First-principles data

At the HSE06@PBE level, the (100) surface plane of rutile SnO$_2$ (4.8 Å film) shows a calculated lowest direct bandgap of 3.429 eV. As measured, bulk SnO2 (rutile, P42/mnm) has a band gap of 3.5 eV.
According to DFT (PBE), the (11-20) surface of KNO3 (space group R3m) (8.3 Å film) has a calculated lowest direct bandgap of 2.896 eV.
According to HSE06@PBE, In2SeS (space group P3m1) has a calculated lowest direct bandgap of 1.156 eV.
At the HSE06@PBE level, the (11-20) surface of InGaPAs (space group R3m) (6.2 Å film) shows a calculated lowest direct bandgap of 1.426 eV.
At the DFT (PBE) level, the (010) surface plane of orthorhombic Ge2 N2 O1 (space group Cmc2$_1$, #36) (5.8 Å film) shows a calculated lowest direct bandgap of 1.543 eV.
According to PBE0@PBE, the (110) surface plane of orthorhombic ordered Ge$_{0.5}$Si$_{0.5}$O$_2$ (space group C222$_1$, #20) (15.0 Å film) has a calculated lowest direct bandgap of 7.088 eV.
According to hybrid DFT (HSE06), HP3-SiS$_2$ has a calculated lowest direct bandgap of 4.440 eV.
According to PBE0@PBE, the (10$\bar{1}$0) surface plane of hexagonal As1 Na1 Sr1 (space group P$\bar{6}$2m, #189) (6.7 Å film) has a calculated lowest direct bandgap of 1.536 eV.
At the HSE06@PBE level, a two-dimensional structure of orthorhombic Pb1 Se1 (space group Cmcm, #63) (4 layers) shows a calculated lowest direct bandgap of 1.341 eV. When bulk Pb1 Se1 (rocksalt, Fm-3m) is measured, the smallest direct gap is 0.29 eV (300 K, direct).
According to hybrid DFT (HSE06), the (11$\bar{2}$0) surface plane of wurtzite AlP (space group P6$_3$mc, #186) (7.8 Å film) has a calculated lowest direct bandgap of 2.670 eV. As measured, bulk AlP (F-43m) has a smallest direct gap of 3.6 eV (298 K, at zone centre).
At the BLYP+D3(BJ) level, the (0001) surface plane of ilmenite MgSnO$_3$ (14.3 Å film) shows a calculated lowest direct bandgap of 2.811 eV.
According to DFT (PBE), the (0001) surface plane of α-quartz GeO$_2$ (space group P3$_1$21, #152) (9.4 Å film) has a calculated lowest direct bandgap of 2.990 eV. In the lab, bulk GeO2 (hexagonal, quartz type, P3121) shows a band gap of 6.6 eV.
At the DFT (r2SCAN) level, the (110) surface plane of cubic diamond (C) (8.8 Å film, hydrogen-capped) shows a calculated lowest direct bandgap of 2.522 eV. Measurements on bulk C (Fd-3m) find a smallest direct gap of 7.3 eV (ultraviolet reflectance with Kramers-Kronig analysis).
At the HSE06@PBE level, a two-dimensional structure of rhombohedral ordered In$_{0.5}$Ga$_{0.5}$S (space group R3m, #160) (2 layers) shows a calculated lowest direct bandgap of 2.309 eV.
At the DFT (PBEsol) level, the (100) surface plane of tetragonal Mg2 N4 Si1 Sn1 (space group I$\bar{4}$, #82) (9.4 Å film) (remark: doubtful: the gap is so narrow that the bands may be crossed or inverted) shows a calculated lowest direct bandgap of 0.175 eV.
At the HSEsol level, the (11$\bar{2}$0) surface plane of rhombohedral Ge1 S1 (space group R3m, #160) (7.5 Å film) (remark: doubtful: the cells may differ in a second way, such as a distortion that only some of them made, so their differences needn't come from the stated change) shows a calculated lowest direct bandgap of 1.398 eV. Experimentally, bulk Ge1 S1 (Pnma) has a smallest direct gap of 1.59 eV (single crystal, 295 K, photoreflectance).
According to HSE06@PBE, matlockite-type SrFCl (space group P4/nmm) has a calculated lowest direct bandgap of 7.335 eV.
At the HSE06@PBE level, trigonal Al1 As1 Ga1 Sb1 (space group P3m1, #156) shows a calculated lowest direct bandgap of 0.874 eV.
According to DFT-LDA, the (111) surface plane of Ge (10.0 Å film, hydrogen-capped) has a calculated lowest direct bandgap of 0.661 eV.
According to HSE03, orthorhombic ordered Si$_{0.5}$Ge$_{0.5}$ (space group Pmma, #51) has a calculated lowest direct bandgap of 1.056 eV.
According to HSE06+D3(BJ), rhombohedral Cd1 Hg1 S1 Se1 (space group R3m, #160) has a calculated lowest direct bandgap of 0.692 eV.
According to r²SCAN+rVV10, the (100) surface plane of tetragonal Co1 O4 Sr1 Y1 (space group I4mm, #107) (3.7 Å film) has a calculated lowest direct bandgap of 1.150 eV.
According to HSE06@PBE, the (10$\bar{1}$0) surface plane of hexagonal ordered Ge$_{0.75}$Si$_{0.25}$ (space group P6$_3$mc, #186) (10.4 Å film, hydrogen-capped) has a calculated lowest direct bandgap of 1.443 eV.
At the DFT (PBE) level, the (110) surface of CsI (space group Fm-3m) (13.9 Å film) shows a calculated lowest direct bandgap of 3.389 eV. When CsI (B2 (CsCl type), Pm-3m) is measured, the band gap is 6.4 eV (at zero pressure).